Computed values

Task: estimate the DD-RSH-CAM result for MgZn3Se3Te [R3m].
Answer: computed largest spacing between adjacent energy levels near the Fermi level 2.154 eV and computed energy separation between the highest filled and lowest empty states 2.154 eV

Q: What does r2SCAN give for potassium iodate [R3]?
A: The computed largest spacing between adjacent energy levels near the Fermi level is 3.405 eV and the computed energy separation between the highest filled and lowest empty states is 3.405 eV.
Experiment gives KIO3 (P1) an optical gap of 4.02 eV (single crystal, 298 K, optical absorption edge).

Q: What does Hartree-Fock give for neutral V_{Te} (site 1 of 3) in In2Ga2SeTe3 [P3m1] (32-atom cell)?
A: The computed largest spacing between adjacent energy levels near the Fermi level is 4.667 eV and the computed energy separation between the highest filled and lowest empty states is 4.667 eV.

Task: estimate the HSE06 result for neutral V_{Pb} in PbN2S2 [P212121] (40-atom cell).
Answer: computed largest spacing between adjacent energy levels near the Fermi level 1.320 eV and computed energy separation between the highest filled and lowest empty states 0.383 eV

Task: estimate the r2SCAN result for neutral V_{Cd} (site 1 of 3) in MgCd3S3Se [Pm] (32-atom cell).
Answer: computed largest spacing between adjacent energy levels near the Fermi level 1.816 eV and computed energy separation between the highest filled and lowest empty states 0.000 eV

Task: estimate the HSE06 result for neutral Li_{i} in LaBrI2 [P21/m] (32-atom cell) (remark: doubtful: the run may have ended in a false, metastable or unconverged electronic or spin state).
Answer: computed largest spacing between adjacent energy levels near the Fermi level 3.346 eV, total spin magnetic moment of the cell 0.000 Bohr magnetons and highest spin magnetic moment among all atomic sites 0.000 Bohr magnetons

Task: estimate the HSE06 result for Cd substituting for Mo in Mo3Se4 [R-3] (1 in 12) (remark: doubtful: the cell isn't fully relaxed).
Answer: computed largest spacing between adjacent energy levels near the Fermi level 0.286 eV and computed energy separation between the highest filled and lowest empty states 0.211 eV
In the lab, undoped Mo3Se4 (Chevrel phase, R-3) shows a band gap of 0 eV (a metal, no gap).

Task: estimate the optB88-vdW result for P_{Se} in CuIn5S4Se4 [P-42m] (1 in 8).
Answer: computed largest spacing between adjacent energy levels near the Fermi level 0.530 eV and computed energy separation between the highest filled and lowest empty states 0.000 eV
Measurements on CuIn5S4Se4 (phase not stated) find a band gap of 1.3 eV (film, spray-pyrolysed).

Q: What does r2SCANh give for cubic perovskite RbUO3 (remark: doubtful)?
A: The computed largest spacing between adjacent energy levels near the Fermi level is 2.605 eV.

Q: What does r2SCAN0 give for Re_{Ge} in germanium(IV) sulfide [P42/nmc] (1 in 8)?
A: The computed largest spacing between adjacent energy levels near the Fermi level is 1.281 eV, the computed energy separation between the highest filled and lowest empty states is 1.281 eV, the total spin magnetic moment of the cell is 1 Bohr magnetons and the highest spin magnetic moment among all atomic sites is 0.520 Bohr magnetons.
As measured, undoped GeS2 (phase not stated) has a band gap of 3.4 eV.

Task: estimate the HSE06 result for Ag2In2SeTe3 [C2].
Answer: computed largest spacing between adjacent energy levels near the Fermi level 0.980 eV and computed energy separation between the highest filled and lowest empty states 0.980 eV

Task: estimate the r2SCAN+rVV10 result for Cd substituting for Hf in cotunnite HfO2 [Pnma] (1 in 8).
Answer: computed largest spacing between adjacent energy levels near the Fermi level 3.921 eV and computed energy separation between the highest filled and lowest empty states 0.000 eV
When undoped HfO2 (amorphous) is measured, the band gap is 5.7 eV (electron energy loss spectroscopy).

Task: estimate the HSEsol result for M'-type lutetium orthotantalate.
Answer: computed largest spacing between adjacent energy levels near the Fermi level 5.581 eV and computed energy separation between the highest filled and lowest empty states 5.581 eV

Task: estimate the HSE06 result for neutral Te_{i} in Sr3PbTe4 (strontium lead telluride) [Pmmm] (32-atom cell).
Answer: computed largest spacing between adjacent energy levels near the Fermi level 1.976 eV and computed energy separation between the highest filled and lowest empty states 1.976 eV

Q: What does DD-RSH-CAM give for Sb_{Si} in orthorhombic zinc silicon nitride [Pna21] (1 in 8)?
A: The computed largest spacing between adjacent energy levels near the Fermi level is 2.576 eV, the computed energy separation between the highest filled and lowest empty states is 1.590 eV, the total spin magnetic moment of the cell is 1 Bohr magnetons and the highest spin magnetic moment among all atomic sites is 0.216 Bohr magnetons.

Q: What does LDA give for neutral V_{As} (site 2 of 4) in Ga2AlAs3 (gallium aluminum arsenide) [R3] (48-atom cell)?
A: The computed largest spacing between adjacent energy levels near the Fermi level is 0.488 eV and the computed energy separation between the highest filled and lowest empty states is 0.000 eV.

Q: What does HSE06 give for neutral V_{Se} (site 1 of 3) in Zn2SSe [Cm] (36-atom cell)?
A: The computed largest spacing between adjacent energy levels near the Fermi level is 2.197 eV and the computed energy separation between the highest filled and lowest empty states is 2.197 eV.

Task: estimate the HSE06 result for Al_{Zn} (site 1 of 2) in Zn2SnGeN4 [I-4] (1 in 8).
Answer: computed largest spacing between adjacent energy levels near the Fermi level 1.833 eV and computed energy separation between the highest filled and lowest empty states 0.000 eV

Q: What does HSE06 give for Ge_{Sn} in AgSnInSe3 (silver tin indium selenide) [Cmcm] (1 in 6)?
A: The computed largest spacing between adjacent energy levels near the Fermi level is 1.369 eV and the computed energy separation between the highest filled and lowest empty states is 1.369 eV.

Q: What does HSE06+D3(BJ) give for As substituting for S in Sb4SSeTe4 [R3m] (1 in 4)?
A: The computed largest spacing between adjacent energy levels near the Fermi level is 0.287 eV and the computed energy separation between the highest filled and lowest empty states is 0.000 eV.

Q: What does SCAN+rVV10 give for CsKNa2Te2 (cesium potassium sodium telluride) [P4mm]?
A: The computed largest spacing between adjacent energy levels near the Fermi level is 2.342 eV and the computed energy separation between the highest filled and lowest empty states is 2.342 eV.

Task: estimate the GW (G₀W₀@r2SCAN) result for W_{Sn} in copper zinc tin sulfide [I-42m] (1 in 5) (remark: doubtful).
Answer: computed largest spacing between adjacent energy levels near the Fermi level 0.314 eV and computed energy separation between the highest filled and lowest empty states 0.314 eV

Task: estimate the HSE06 result for Se_{O} (site 2 of 3) in huntite (CaMg3C4O12) (1 in 24).
Answer: computed largest spacing between adjacent energy levels near the Fermi level 4.538 eV and computed energy separation between the highest filled and lowest empty states 4.538 eV

Q: What does PBEsol0 give for ScBiSb2Te6 [Cm]?
A: The computed largest spacing between adjacent energy levels near the Fermi level is 1.466 eV and the computed energy separation between the highest filled and lowest empty states is 1.466 eV.

Q: What does r2SCAN+D3(BJ) give for Zn_{Al} (next to 1 C and 3 N) in Al6C3N2 [R-3m] (1 in 24)?
A: The computed largest spacing between adjacent energy levels near the Fermi level is 0.484 eV and the computed energy separation between the highest filled and lowest empty states is 0.000 eV.

Task: estimate the mBJ result for Y2C3N6 [P-1].
Answer: computed largest spacing between adjacent energy levels near the Fermi level 3.752 eV and computed energy separation between the highest filled and lowest empty states 3.752 eV

Q: What does HSEsol give for Cd3Hg4STe6 [P1]?
A: The computed largest spacing between adjacent energy levels near the Fermi level is 0.556 eV and the computed energy separation between the highest filled and lowest empty states is 0.556 eV.

Q: What does revM11 give for a neutral S vacancy (next to 5 Cd and 1 Zn) in Cd7ZnS8 [Imm2] (32-atom cell)?
A: The computed largest spacing between adjacent energy levels near the Fermi level is 5.341 eV and the computed energy separation between the highest filled and lowest empty states is 5.341 eV.

Task: estimate the MGGAC result for a neutral Sb-on-As antisite (site 5 of 5) in Al6As5Sb [Pm] (24-atom cell).
Answer: computed largest spacing between adjacent energy levels near the Fermi level 1.610 eV and computed energy separation between the highest filled and lowest empty states 1.610 eV

Task: estimate the HSE06 result for C_{N} (site 4 of 7) in ScGa3Al3N7 (scandium gallium aluminum nitride) [R3m] (3.57% C).
Answer: computed largest spacing between adjacent energy levels near the Fermi level 1.861 eV and computed energy separation between the highest filled and lowest empty states 0.000 eV

Q: What does r2SCAN+D3(BJ)-ATM give for neutral V_{Ga} in YGa2AlN4 (yttrium gallium aluminum nitride) [Pmm2] (32-atom cell) (remark: doubtful)?
A: The computed largest spacing between adjacent energy levels near the Fermi level is 1.011 eV.

Q: What does B3PW91 give for tellurium(VI) oxide [R-3c]?
A: The computed largest spacing between adjacent energy levels near the Fermi level is 3.131 eV and the computed energy separation between the highest filled and lowest empty states is 3.131 eV.
Experiment gives it a band gap of 3.25 eV (VF3-type rhombohedral (phase I, beta-TeO3), powder).